First-principles data

the scandium gallium phosphide Sc₂GaP (Cmcm) was studied in PBEsol, where its V/N equals 18.8 Å3/atom.
B1 ZnSe ((001) biaxial strain, ε = +3%) was studied in HSE06, where its V/N equals 19.6 Å3/atom. Measurements on unstrained ZnSe (F-43m) find a volume of 22.76 Å³/atom (diffraction).
ZnCo₂Ga intermetallic (Fm3̄m) was studied in MS2, where its V/N equals 11.4 Å3/atom.
Al₂In₅P₄As₃ (R3m) was studied in GFN1-xTB (tight binding), where its V/N equals 25.0 Å3/atom.
Within r²SCAN, Mo₄Pt₃Ag intermetallic (Cmm2) is found to have a V/N of 15.3 Å3/atom.
Within r²SCAN+rVV10, MgGeZn₂S₄ (Pmm2) is found to have a V/N of 24.3 Å3/atom.
2H-TaS₂ (P6₃/mmc) ((0001) biaxial strain, ε = +1.5%) was studied in rVV10, where its V/N equals 20.3 Å3/atom. When unstrained TaS2 (P63/mmc) is measured, the volume is 19.18 Å³/atom (diffraction).
Within PBEsol, NiAs-type BaO (P6₃/mmc) (under uniaxial strain of +1.2% in the [11̄00] direction) is found to have a V/N of 19.9 Å3/atom.
Within r²SCAN, the magnesium zinc oxide MgZn₂O₃ (P31m) is found to have a V/N of 11.8 Å3/atom.
TiTaCr₄ intermetallic (F4̄3m) ((110) biaxial strain, ε = -1%) was studied in HSE03+SOC, where its V/N equals 13.1 Å3/atom.
Within r²SCAN, the calcium cadmium antimonide CaCd₂Sb₂ (P3̄m1) is found to have a V/N of 28.9 Å3/atom. In the lab, it shows a volume of 28.44 Å³/atom (diffraction).
Within r²SCAN, TaNb2N3 (Cm) is found to have a V/N of 10.8 Å3/atom.